Simulation summary

TaVSe5 [Pm]; LDA; volume 24 Å^3/atom
Mn2Fe2PdNi11 [Amm2]; PBEsol; volume 11 Å^3/atom
hexagonal GeSiO4 [P-6m2]; MACE-MPA-0 (machine-learned potential); volume 19 Å^3/atom
hexagonal Hf3C2 [P6_3/mmc], at 1.5 GPa; PBEsol; volume 15 Å^3/atom
hexagonal tin diselenide [P6_3/mmc]; revPBE+D3(BJ); volume 24 Å^3/atom [measured: SnSe2 (P-3m1): volume 25.74 Å³/atom (diffraction)]
cubic In2PAs [F-43m], -2.4% biaxial strain in the (001) plane; PET-OMat-S+D3(BJ) (machine-learned potential); volume 26 Å^3/atom
orthorhombic HgZn2MgSe4 [Pmm2], +1% biaxial strain in the (001) plane; PBE+D3(BJ); volume 25 Å^3/atom
monoclinic BaCsSb4 [Pm], +1% biaxial strain in the (100) plane; PET-OMat-S (machine-learned potential); volume 42 Å^3/atom
monoclinic Ga4InYN6 [Cm], +3.6% biaxial strain in the (010) plane; PET-MAD-S 1.6+D3(BJ) (machine-learned potential); volume 13 Å^3/atom
Co2Ni2GeSi3 [Pm], -0.5% biaxial strain in the (001) plane; PET-OMat-S (machine-learned potential); volume 12 Å^3/atom
hexagonal Pb4Hg3InNa8 [P-6m2], +1.5% biaxial strain in the (0001) plane; LDA; volume 27 Å^3/atom
trigonal TiSi3O8 [P3m1], +1.2% uniaxial strain along [1-100]; MACE-MPA-0 (machine-learned potential); volume 18 Å^3/atom
trigonal GaIn2SeS3 [P3m1], +1.5% uniaxial strain along [11-20]; rev-vdW-DF2; volume 25 Å^3/atom
Zn4STe2Se [Pmm2]; RPBE; volume 27 Å^3/atom
tetragonal Zn2PdTi [P4/mmm]; MACE-MPA-0 (machine-learned potential); volume 15 Å^3/atom
orthorhombic MoW2Si6 [Fmmm]; SevenNet-0 (machine-learned potential); volume 14 Å^3/atom
Ag [Im-3m]; PBEsol; volume 17 Å^3/atom [measured: Ag (Fm-3m): volume 17.06 Å³/atom (diffraction)]
tetragonal TiZnNd2O6 [P4/mmm], at 15 GPa; MACE-MPA-0 (machine-learned potential); volume 11 Å^3/atom
orthorhombic Cd3ZnS4 [Amm2], Ima2 order; PBE; volume 25 Å^3/atom
tetragonal PbTiO3 [P4mm], -1.6% biaxial strain in the (110) plane; PBE+U; volume 14 Å^3/atom [measured: unstrained PbTiO3 (P4mm): volume 12.67 Å³/atom (158 K, diffraction)]
rhombohedral Zr3Ge3N8 [R3]; SevenNet-0 (machine-learned potential); volume 14 Å^3/atom
cubic Al2Ni [Fm-3m]; LDA; volume 14 Å^3/atom
β-tin-type indium antimonide [I-4m2]; LDA; volume 26 Å^3/atom [measured: InSb (F-43m): volume 33.98 Å³/atom (diffraction)]
cubic PtHfSi [F-43m]; PBE; volume 19 Å^3/atom [measured: PtHfSi (Pnma): volume 15.91 Å³/atom (diffraction)]